According to SevenNet-0 (machine-learned potential), FeLiCs2F6 [#164] has a V/N of 18.3 Å3/atom.

According to DFT-LDA, Cu2O [Pn-3m] (+1.5% shear strain between [001] and [110]) has a theoretical VBM–CBM gap of 0.45 eV. As measured, unstrained Cu2O (cubic, Pn-3m) has a band gap of 2.17 eV (298 K).

At the DFT (PBEsol) level, PbRuBa2O6 [#123] (uniaxial strain ε = +1.2% along [100]) shows a net spin moment of 0.28 μB/atom.

At the DFT-LDA level, Al3BiO6 [#146] shows an electron effective mass of 0.60 mₑ.

At the r2SCAN meta-GGA level, TiHf2Sr3O9 [#123] shows a D_calc of 6.775 g/cm3, a ⟨dNN⟩ of 2.163 Å, a unit-cell edge length a of 4.056 Å, a lattice parameter c of 12.09 Å and a mean Ti-site bond distance (CN = 6) of 1.990 Å.

At the SevenNet-l3i5 (machine-learned potential) level, Hf2Ti2CN3 [R-3m] (+4.5% uniaxial strain along [0001]) shows a V/N of 11.1 Å3/atom.

According to SevenNet-l3i5 (machine-learned potential), AgLa3SiS7 [#173] (-1.5% isotropic strain within the (0001) plane) has a V/N of 22.8 Å3/atom. In experiments on unstrained AgLa3SiS7 (P63), the volume is 22.67 Å³/atom (293 K, diffraction).

At the PET-OMat-S+D3(BJ) (machine-learned potential) level, InSbSe2Te [#160] shows an elastic stiffness coefficient c44 of 9.84 GPa and a VRH Poisson's ratio of 0.344.

At the AM05 level, wurtzite GaP shows a bulk modulus K of 83 GPa. Measurements on GaP (zincblende, F-43m) find a bulk modulus of 87.4 GPa (EXAFS).

At the HSE06 hybrid DFT level, ZnMgSeTe [#25] shows a theoretical VBM–CBM gap of 2.23 eV.

According to r2SCAN+rVV10, VWZr2O8 [#65] has a net spin moment of 0.25 μB/atom.

At the PET-OMAD-S (machine-learned potential) level, HfSi2N4 [#9] (uniaxial strain ε = -3.6% along [100]) shows a V/N of 10.4 Å3/atom.

At the HSE06@PBE level, ZnCdMg2S4 [#12] shows a theoretical lowest direct bandgap of 2.301 eV.

According to DFT (PBE), fluorite-type CoSi2 ((001) biaxial strain, ε∥ = +3%, ε⊥ = 0) has a density of electronic states g(E) within roughly 0.2 eV on either side of the Fermi level of 0.384 states/eV per atom, an average Fermi velocity of 6.861 10⁵ m/s, a ΔE vs. the undeformed cell of 25.46 meV per atom and an average in-plane stress (tensile positive) of 9.996 GPa.

According to DFT (PBE), SnHfS4 [#74] (-0.75% isotropic strain within the (010) plane) has a V/N of 23.9 Å3/atom.

At the MACE-MPA-0 (machine-learned potential) level, rock salt MgO shows a G_VRH of 114.3 GPa, a VRH Young's modulus of 272.7 GPa, an elastic stiffness coefficient c11 of 265.5 GPa, an elastic stiffness coefficient c12 of 88.88 GPa, an elastic stiffness coefficient c44 of 135.9 GPa and a VRH Poisson's ratio of 0.192. Measurements on it find a shear modulus of 130 GPa (rock salt, 293 K), a Young's modulus of 310 GPa (ceramic, 298 K), a C11 of 297.1 GPa (single crystal, 298 K, adiabatic), a C12 of 95.36 GPa (single crystal, 298 K), a C44 of 156.1 GPa (single crystal, 298 K, adiabatic) and a Poisson's ratio of 0.18 (cubic).

At the DFT (PBE) level, NiPdSi2 [#31] (uniaxial strain ε = +1% along [001]) shows a ΔE vs. the undeformed cell of 0.647 meV per atom and a uniaxial stress (tension positive) of 1.388 GPa.

According to DFT-LDA, Sn3TiS8 [#166] (uniaxial ε_[1-100] = +2%, ε⊥ = 0) has a theoretical lowest direct bandgap of 0.421 eV.

At the PET-OMat-S (machine-learned potential) level, Rh2LiAs [#225] (at p = 12 GPa) shows a lowest zone-centre optic mode frequency (negative when imaginary) of 200.9 1/cm.

At the DFT-LDA level, PtCoFe2 [#38] shows a net spin moment of 1.78 μB/atom.

At the PET-OMat-S (machine-learned potential) level, ZrHfCo4Si4 [#12] (-1.6% isotropic strain within the (001) plane) shows a V/N of 13.2 Å3/atom.

At the DFT (PBEsol) level, 3R-CuScO2 (uniaxial ε_[0001] = +2.4%, ε⊥ = 0) shows a lowest zone-centre optic mode frequency (negative when imaginary) of 137.9 1/cm, a direction-averaged optical dielectric constant of 6.038, a long-wavelength refractive index n∞ averaged over polarisation directions of 2.457 and a refractive index difference ne − no of -0.145.

According to DFT (PBEsol), Ga2YLaO6 [#123] (at p = 6 GPa) has a V/N of 10.9 Å3/atom.

According to LAK, SiGe [#164] (+4.5% isotropic strain within the (0001) plane) has a theoretical lowest direct bandgap of 0.175 eV.